First-principles data

Compound; Space group; System; Functional; Remark; Result; lab value
SnTa₃; No. 223; uniaxial strain ∥ [111]: -1%; PBEsol; -; density of states N(E) averaged over approximately EF ± 0.2 eV 1.152 states/eV per atom; -
Ga₃Pd₂Sc₃Si; No. 189; -; PBEsol; -; mean atomic volume 17.0 A^3/atom; -
Mg₂Pb₅S₅Se₂; No. 160; -; HSE06; -; ΔEf -0.79 eV/atom; -
EuInZn₃; No. 107; -; PBEsol; -; "density of states N(E) averaged over approximately EF ± 0.2 eV 1.346 states/eV per atom; spin polarisation near the Fermi level 65.44 %; arithmetic mean of the Voigt and Reuss shear moduli 19.19 GPa; isotropic Young's modulus in the Voigt–Reuss–Hill (VRH) scheme 52.11 GPa; stiffness matrix element C11 85.91 GPa; stiffness matrix element C12 40.46 GPa"; -
B₂W; No. 166; -; LDA; doubtful: it includes the strain energy of another functional's geometry; ΔEf -0.39 eV/atom; -
Ag₂CO₃; No. 11; -; SevenNet-0 (machine-learned potential); -; mean atomic volume 13.5 A^3/atom; volume = 12.57 Å³/atom (diffraction)
AgHf₂Pd; No. 225; -; PBEsol; -; "density of states N(E) averaged over approximately EF ± 0.2 eV 1.066 states/eV per atom; average vF 3.893 10⁵ m/s"; -
Ag₂PtZn; No. 187; in the PtAuAg₂ lattice; r2SCAN; -; "mean nearest-neighbour distance 2.839 Å; average Zn-site bond length (12 nearest neighbors) 2.841 Å"; -
Ru2Pt3Ag; P4/mmm; on the lattice of Ru2Ni3Ag; HSE06; -; calculated VBM–CBM gap 0.00 eV; -
LuNO₂Ti; No. 24; -; TM; -; calculated smallest direct gap 1.747 eV; -
AgMg₄Ti; No. 123; -; PBEsol; -; "stiffness matrix element C33 61.66 GPa; stiffness matrix element C44 58.86 GPa; intraband plasma frequency ωp (isotropic average) 4.140 eV; basal-plane Drude plasma energy ħω_p 4.751 eV; c-axis Drude plasma frequency 2.504 eV; product of resistivity and electron mean free path, averaged over directions 14.58 10⁻¹⁶ Ω m²"; -
Al₃BNi₈; No. 89; -; PBEsol; -; ΔEf -0.21 eV/atom; -